{"compound": "CuSe", "space_group": "I4/m", "method": "hybrid DFT (HSE06)", "theoretical energy band gap [eV]": 0.00}
{"compound": "GaBNSb", "space_group": "P3m1", "system": "at 1.5 gigapascals", "method": "r²SCAN+rVV10", "theoretical energy band gap [eV]": 0.00}
{"compound": "MgMoO4", "space_group": "P4/nbm", "method": "hybrid DFT (HSE06)", "theoretical energy band gap [eV]": 3.44, "observed": "MgMoO4 (C2/m): optical gap 4.97 eV (the energy at which the edge's Urbach tails converge, from 100 to 500 K, by optical absorption, on a single crystal)"}
{"compound": "Pd8Mo", "space_group": "I4/mmm", "method": "DFT (r2SCAN)", "theoretical energy band gap [eV]": 0.00}
{"compound": "MnSnSb2O8", "space_group": "Cmmm", "method": "DFT-PBEsol", "remark": "not the ground state", "theoretical energy band gap [eV]": 0.00}
{"compound": "Nb6Cr5Ni", "space_group": "Immm", "system": "-3.6% uniaxial strain along [001]", "method": "DFT-PBEsol", "theoretical energy band gap [eV]": 0.00}
{"compound": "RbNaIrF6", "space_group": "P312", "method": "DFT-PBEsol", "theoretical energy band gap [eV]": 0.00}
{"compound": "Ga3AlN4", "space_group": "P3m1", "system": "-0.8% uniaxial strain along [0001]", "method": "GLLB-SC", "theoretical energy band gap [eV]": 3.81, "observed": "Al0.25Ga0.75N (alloy): optical gap 4.2 eV (film, nanostructure, 10 K, approximate absorption edge, waveguide layer in GaN quantum dot heterostructure, photoluminescence excitation)"}